α-VIr (Cmmm) | GGA-PBEsol | spin moment of V: 0.00 μB
Magnéli phase V4O7 | rVV10 | spin moment of V: 1.25 μB
GaV4S8 (F-43m) | PBE+U | spin moment of V: 1.69 μB; vs experiment: GaV4S8 (rhombohedral lacunar spinel, R3m): ordered moment 0.22 μB (for V, 1.5 K, powder neutron diffraction)
VMoO5 (P4/n) | BEEF-vdW | spin moment of V: 0.57 μB; vs experiment: ordered moment 0.41 μB (for V, 2 K, neutron powder diffraction)
calcite-type VBO3 (R-3c) | HSE | spin moment of V: 1.60 μB
rock-salt VN | BLYP | spin moment of V: 0.56 μB
V5Ge3 (I4/mcm) | HSE | spin moment of V: 1.90 μB
D022 VPt3 (I4/mmm) | MS2 | spin moment of V: 1.11 μB | spin moment of Pt: 0.08 μB; vs experiment: VPt3 (phase not stated): ordered moment 1 μB (for V, 1.7 K, atomically ordered)
CdI2-type VCl2 | PBE+D3 | spin moment of V: 2.25 μB
layered LiVO2 | BEEF-vdW | spin moment of V: 1.35 μB
MoPt2-type VPt2 | rVV10 | spin moment of V: 0.00 μB
D022 VNi3 | r²SCAN | spin moment of V: 0.00 μB | spin moment of Ni: 0.00 μB
VCl3 (R-3) | r²SCAN | spin moment of V: 1.74 μB
VAu2 (Cmcm) | BEEF-vdW | spin moment of V: 2.24 μB